First-principles data

We ran PET-OMat-S (machine-learned potential) on Mn4H5 (P-42m, #111) (remark: without LO-TO splitting) and found that its highest phonon wavenumber at q = 0 (without LO–TO splitting) is 1252 cm-1. We ran DFT (LDA) on PbSnSSe (P4/mmm, #123) (uniaxial [110] strain of +1%) and found that its volume is 25.7 A^3/atom. When LaSbAl2O6 (R3, #146) is calculated with PET-OMat-S (machine-learned potential) (remark: without LO-TO splitting), the highest phonon wavenumber at q = 0 (without LO–TO splitting) is 744 cm-1. When CoCrO4 (Pnma) (+1.5% shear strain between [001] and [100]) is calculated with DFT-PBEsol, the mean distance to the closest neighbouring atom is 1.706 angstrom, the min. Cr–1NN distance is 1.639 angstrom and the longest Cr–neighbour distance in the first coordination sphere is 1.729 angstrom. When Pt4GeSi3 (Pm) (-2% uniaxial strain along [100]) is calculated with DFT (LDA), the electronic DOS in a window of about ±0.2 eV centered on the Fermi energy is 0.234 states/eV per atom, the energy difference ΔE with respect to the unstrained lattice is 3.349 meV atom⁻¹ and the σ_uniaxial (tensile > 0) is -3.606 GPa. We ran PET-OMat-S (machine-learned potential) on Y6CoBr10 (P-1, #2) (uniaxial [100] strain of -1%) and found that its volume is 32.7 A^3/atom. We ran DFT-PBEsol on rutile hafnium oxide (uniaxial [110] strain of +3%) and found that its volume is 12.8 A^3/atom. Measurements on unstrained HfO2 (P21/c) find a volume of 11.53 Å³/atom (diffraction). We ran DFT-PBE on Ag3CuIn2Sn2 (Pm, #6) and found that its length of lattice vector a is 5.766 angstrom, its b is 4.405 angstrom, its length of lattice vector c is 6.750 angstrom, its mass density is 8.274 g cm⁻³, its mean distance to the closest neighbouring atom is 2.811 angstrom and its lattice angle β of the conventional cell is 91.31 degrees. We ran DFT-PBE on Mg4SnSiO8 (P2/m, #10) and found that its orientationally averaged effective hole mass (harmonic average) is 2.262 mₑ. We ran HSEsol on PbHfO3 (lead hafnate) (P4mm, #99) and found that its calculated direct gap Eg,dir is 3.622 eV. In experiments on PbHfO3 (perovskite, Pbam), the band gap is 3.4 eV (optical measurement). When B1 titanium carbide is calculated with DFT-PBE, the electronic DOS in a window of about ±0.2 eV centered on the Fermi energy is 0.150 states/eV per atom, the VRH shear modulus G is 179.4 GPa, the Young's modulus E in the Hill approximation is 434.4 GPa, the C11 is 512.8 GPa, the C12 is 118.6 GPa and the C44 is 168.5 GPa. In experiments on it, the shear modulus is 186 GPa (single crystal, 298 K), the Young's modulus is 450 GPa, the C11 is 500 GPa (cubic, single crystal, 298 K), the C12 is 110 GPa (single crystal) and the C44 is 175 GPa (NaCl structure). When Ta2O5 (tantalum pentoxide) (Pmmn, #59) is calculated with DFT-PBE, the CBM effective mass is 0.41 mₑ. When Ta2Si (ditantalum silicide) (Fm-3m, #225) is calculated with rev-vdW-DF2, the volume is 18.3 A^3/atom. When AlBN2 (Pmm2, #25) is calculated with rev-vdW-DF2, the ΔHf is -0.94 eV per atom. We ran DFT-PBE on B2Al4NAs5 (P3m1) (remark: doubtful: it includes the strain energy of another functional's geometry) and found that its ΔHf is 0.13 eV per atom. We ran DFT-PBE on ε-Ag3Sn (Pmmn) (-1.5% biaxial strain in the (001) plane) and found that its length of lattice vector a is 4.815 angstrom, its b is 5.998 angstrom, its length of lattice vector c is 5.346 angstrom, its mass density is 9.514 g cm⁻³, its mean distance to the closest neighbouring atom is 2.969 angstrom and its min. Sn–1NN distance is 2.986 angstrom. In the lab, Ag3Sn (Pmmn) shows a = 4.78, b = 5.968, c = 5.184 Å (diffraction, on the paper's own axes). In the lab, unstrained Ag3Sn (Cu3Ti type (oP8), Pmmn) shows a density of 9.93 g/cm³.